Calculated properties

DFT-r2SCAN predicts that BaNa2GeSSe3 (P1) has an average volume per atom of 26.1 Å^3/atom.

When unstrained ZrMo2O8 (C2/c) is measured, the volume is 13.00 Å³/atom (diffraction). r2SCAN+D3(BJ) gives zirconium molybdate (C2/m) (-0.8% [001] uniaxial strain) an average volume per atom of 14.4 Å^3/atom.

evGW@r2SCAN predicts that MgLiCuSiSTe3 (P1) has an optical absorption threshold at 10 per micron of 3.023 eV, a 589 nm reflectivity of 21.37 %, a real refractive index (589 nm) of 2.719, a 589 nm extinction coefficient of 0.000, a real refractive index (193 nm) of 2.445 and a 193 nm extinction coefficient of 1.849.

r2SCAN+rVV10 gives ReCl6 (P-31m) (-2% biaxial strain in the (0001) plane) a lattice strain perpendicular to the (0001) planes of 0.598 %.

OFR2 gives Lu3Zn4Si2 (P-62m) an average volume per atom of 17.4 Å^3/atom.

Measurements on unstrained Cu2ZnSiS4 (Pmn21) find a volume of 18.26 Å³/atom (296 K, diffraction). DFT-PBEsol gives Cu2ZnSiS4 (Pc) (-0.5% uniaxial strain along [100]) an average volume per atom of 17.5 Å^3/atom.

r2SCAN+D3(BJ) predicts that ordered TaW0.5Mo0.5Se4 (P-6m2) (uniaxial ε_[11-20] = +1.6%, ε_⊥ = 0) has a nearest-neighbor distance averaged over all atoms of 2.559 Å, a shortest center-to-vertex distance in the Ta coordination polyhedron of 2.575 Å and a maximum distance from Ta to its first-shell neighbors of 2.587 Å.

SevenNet-0 (machine-learned potential) gives NiCu5Pd3 (Imm2) an enthalpy of formation of -0.07 eV atom⁻¹.

DFT-PBEsol gives RaMgAsH (P3m1) a bulk elastic modulus of 40 GPa.

MACE-MPA-0 (machine-learned potential) predicts that Pr2Zr2O5S2 (I4/mmm) has a bulk elastic modulus of 121 GPa.

SevenNet-l3i5 (machine-learned potential) gives MgCoSn2O6 (R3) a single-crystal elastic constant C44 of 46.02 GPa, a ν_H of 0.323, a longitudinal wave speed c_L in a polycrystal of 5.994 km s⁻¹, a speed of sound (shear waves, polycrystal) of 3.065 km s⁻¹ and a Debye temperature (elastic) of 449.9 K.

MACE-MPA-0 (machine-learned potential) gives Ta7Cr6 (R-3m) a min. optical phonon freq. at Γ (imag. as negative) of 44.94 cm⁻¹.

DFT (LDA) predicts that Zr5Mn3 (P4/mmm) has an average volume per atom of 16.5 Å^3/atom.

CAM-B3LYP predicts that HfSn2S4Se2 (Cm) has a calculated smallest valence-to-conduction band gap at the same k-point of 4.602 eV.

r2SCAN+rVV10 gives TaCoRuAl5 (Pmm2) an enthalpy of formation of -0.34 eV atom⁻¹.

AM05 predicts that ordered Ba0.5Sr0.5CoO3 (P4/mmm) (initial space group P4/m) has an electronic density of states near the Fermi level (within about 0.2 eV) of 0.713 states/eV per atom, a spin polarization near the Fermi level of -74.27 % and a highest spin magnetic moment among all atomic sites of 1.896 μB.